Simulation summary

| Crystal | Symmetry | System | Method | Remark | Result | lab value |
|---|---|---|---|---|---|---|
| Y6ScBN8 | P2/m | - | r2SCAN meta-GGA | - | density 5.442 g/cm³; mean distance to the nearest neighbour 2.282 Å; lattice constant a 5.997 Å; lattice constant b 3.282 Å; lattice constant c 10.97 Å; β of the conventional cell 97.86 ° | - |
| Rh2TiGe | Fm-3m | - | r2SCAN meta-GGA | - | volume 14.2 Å³/atom | - |
| SnSi3O8 | C2 | +1.5% biaxial strain in the (001) plane | HSE06@PBE | - | calculated smallest direct gap 5.447 eV | - |
| stannic oxide (SnO2) | Fd-3m | - | r2SCAN meta-GGA | - | volume 14.9 Å³/atom | SnO2 (P42/mnm): volume 11.91 Å³/atom (diffraction) |
| CaCdCu4O6 | Pmm2 | - | WC | doubtful: it includes the strain energy of another functional's geometry | energy of formation -1.10 eV/atom | - |
| Mg2Zn5Se2Te5 | R3m | - | GGA-PBEsol | - | volume 27.6 Å³/atom | - |
| K2TiN2 | P-3m1 | -2.4% biaxial strain in the (0001) plane | r2SCAN meta-GGA | - | strain normal to the (0001) plane 0.475 % | - |
| Cd3Zn2Te5 | Cm | +1.6% biaxial strain in the (100) plane | HSE06 hybrid DFT | doubtful: the k-mesh, or the interpolation on it, may be too coarse | calculated smallest direct gap 1.578 eV | Zn0.40Cd0.60Te (alloy, F-43m): band gap 1.84 eV (film, 4.5 K, exciton photoluminescence plus binding energy) |
| ordered AlP0.4As0.2Sb0.4 | Cc | - | PET-OMAD-S (machine-learned potential) | - | bulk modulus 65 GPa | - |
| ordered Hg0.5Zn0.5Se | Ima2 | - | HSE06 hybrid DFT | - | calculated band gap 0.87 eV | - |
| Ca3Hg3As2Sb | P-62m | - | WC | doubtful | density of states within about 0.2 eV of the Fermi level 0.294 states/eV per atom | - |
| Cd6SSe2Te3 | Pmm2 | - | r²SCANh | - | calculated band gap 1.50 eV | - |
| Y2TiMoCSi2 | Cm | - | r²SCAN+rVV10 | - | density of states within about 0.2 eV of the Fermi level 0.559 states/eV per atom | - |
| SbAlI6 | C2/m | - | DD-r²SCANH | - | calculated smallest direct gap 3.629 eV | - |
| WC-type niobium mononitride | P-6m2 | [1-100], [0001] shear strain component = +2.25% | PBEsol+DMFT | - | largest lasting moment of a d shell in the paramagnet 0.059 μB; largest instantaneous moment of a d shell 1.567 μB | - |
| TiZr3S4Se4 | P3m1 | - | r²SCAN+D3(BJ) | - | energy of formation -1.64 eV/atom | - |